YPdIn in P-62m, no. 189
functional: r2SCAN
cell volume per atom: 21.8 Å³/atom

RbKAu2S2 in Amm2
functional: r2SCAN+rVV10
cell volume per atom: 27.6 Å³/atom

Ce2Te5 in Cmcm, no. 63
functional: r2SCAN+rVV10
cell volume per atom: 31.3 Å³/atom

Ag4In3Sn in Pmm2, no. 25
functional: r2SCAN
cell volume per atom: 21.3 Å³/atom

Ba3InAs3 in Cmce
functional: r2SCAN+rVV10
cell volume per atom: 34.2 Å³/atom
observed: Ba3InAs3 (Pnma): volume = 32.86 Å³/atom (diffraction)

RhPt3Cu in P21/m, no. 11
functional: r2SCAN
cell volume per atom: 14.4 Å³/atom

SnAs3 in R-3m
functional: r2SCAN
cell volume per atom: 24.4 Å³/atom

silver hexafluorotantalate in R-3, no. 148
functional: r2SCAN
cell volume per atom: 16.2 Å³/atom
observed: AgTaF6 (P42/mcm): volume = 14.98 Å³/atom (diffraction)